Computed values

compound	space group	method	remark	ΔHf [eV/atom]	observed
cesium lithium sulfide (CsLiS)	P63/mmc	r²SCAN	-	-1.3	-
MgGeO3	Cm	MACE-MPA-0+D3(BJ) (machine-learned potential)	-	-2.2	MgGeO3 (phase not stated): formation enthalpy = -1208.3 kJ/mol (298 K)
LaGe2TaO8	I-4m2	MACE-MPA-0+D3(BJ) (machine-learned potential)	-	-2.5	-
HfGe2TiO8	I-4	r²SCAN	doubtful: it includes the strain energy of another functional's geometry	-2.7	-
tantalum sulfide (TaS2)	R-3m	LDA	doubtful: it includes the strain energy of another functional's geometry	-1.2	TaS2 (P63/mmc): formation enthalpy = -354 kJ/mol (powder, Kubaschewski's thermochemical tables)
Tl3AsSe2S	Cm	r²SCAN	-	-0.4	-
In2PAs	I-42d	r²SCAN	-	-0.4	-
InSbSeTe2	R3m	PET-MAD-S 1.6+D3(BJ) (machine-learned potential)	-	-0.3	-